Calculated properties

At the r2SCAN meta-GGA level, schiavinatoite (BNbO4) shows a V/N of 9.1 Å³ per atom. Experiment gives it a volume of 8.81 Å³/atom (diffraction).